Fe5Co4Ni (P4/mmm) was studied in MACE-MPA-0 (machine-learned potential) (remark: without LO-TO splitting), where its highest zone-center phonon equals 259 cm-1.
Within rev-vdW-DF2, MoSSe (P3m1, no. 156) is found to have a bulk modulus of 50 GPa.
Within rev-vdW-DF2, Sc₂SeTe₂ (R3̄m, no. 166) is found to have a formation energy of -1.4 eV/atom.
Within PET-MAD-S 1.6 (machine-learned potential), ordered Cd₀.₃₇₅Mg₀.₆₂₅ (Pmm2, no. 25) is found to have a volume of 21 Å³/atom.
Mg₃CTe (Pm3̄m, no. 221) (+2.4% biaxial strain in the (001) plane, other dimensions held) was studied in GGA-PBEsol (remark: doubtful), where its static dielectric constant equals 34.
Within GGA-PBE, Sr₂HfTiO₆ (P4/mmm, no. 123) is found to have a formation energy of -3.3 eV/atom.
HfZrO4 (I41/a) was studied in r²SCAN, where its volume equals 11 Å³/atom.
Within GGA-PBE, HfTaC2 (Cm) (-3% biaxial strain in the (001) plane) is found to have a volume of 11 Å³/atom.
Within GGA-PBE, TbMn₂FeAl₉ (C2/m, no. 12) is found to have a formation energy of -0.3 eV/atom.
Within PET-OMat-S (machine-learned potential), CoCu3 (Pm-3m) (remark: without LO-TO splitting) is found to have a highest zone-center phonon of 252 cm-1.
fluorite-type purple plague (-1.6% uniaxial strain along [001]) was studied in PBE+D3(BJ), where its density of states within about 0.2 eV of the Fermi level equals 0.300 states/eV per atom, its mean Fermi velocity equals 10.83 10⁵ m/s, its energy relative to the unstrained cell equals 0.998 meV/atom and its uniaxial stress, positive in tension equals -1.187 GPa.
Within GGA-PBE, BiSb (bismuth antimonide) (Fm3̄m, no. 225) is found to have a shear modulus (Hill average) of 26.72 GPa, a Young's modulus (Hill average) of 68.32 GPa and an energy relative to the R3m structure of 46.94 meV/atom.
delafossite copper gallium oxide (R3̄m, no. 166) was studied in WC, where its formation energy equals -1.4 eV/atom.
Within r²SCAN, MnPtP (F-43m) is found to have a magnetic moment of 1.4 μB/atom.
GaAl₂N₃ (Cmc2₁, no. 36) (on the lattice of InAl2N3) was studied in GGA-PBE, where its theoretical smallest direct gap equals 2.460 eV. Measurements on GaAl2N3 (alloy, P63mc) find a band gap of 4.87 eV (film, optical transmittance and reflectance).
Within GGA-PBEsol, ZrSi2-type hafnium disilicide is found to have a density of states within about 0.2 eV of the Fermi level of 0.234 states/eV per atom.
Within GGA-PBE, Sr₂HgCrS₄ (P4/mmm, no. 123) is found to have a theoretical band gap of 0.6 eV.
Within SCAN, InAlAsP (Pmm2, no. 25) (on the lattice of InGaAsP) is found to have a theoretical smallest direct gap of 1.201 eV.
Within GGA-PBE, alumotantite (aluminum tantalate) (-1% biaxial strain in the (100) plane) is found to have an energy relative to the unstrained cell of 2.725 meV/atom and a mean in-plane stress, positive in tension of -4.001 GPa.
Within GGA-PBEsol, CdMnSe₂ (R3̄m, no. 166) is found to have a density of states within about 0.4 eV of the Fermi level of 0.204 states/eV per atom and a largest spin moment on one atom of 4.182 μB.
Within rigid-ion Morse (force field), BaSrCaMgSn₂O₈ (P3m1, no. 156) is found to have a volume of 15 Å³/atom.
WMoP2Br2 (P-6m2) was studied in r2SCAN+rVV10, where its density of states within about 0.2 eV of the Fermi level equals 1.010 states/eV per atom.
La₂Ge (P6₃/mmc, no. 194) was studied in PET-OMat-S (machine-learned potential), where its elastic constant C44 equals 27.84 GPa.
Within PET-OMAD-S (machine-learned potential), NaZn₂Al₂ (I4/mmm, no. 139) (+2.4% shear strain between [001] and [110]) is found to have an energy relative to the unstrained cell of 0.936 meV/atom and a shear stress of 0.658 GPa.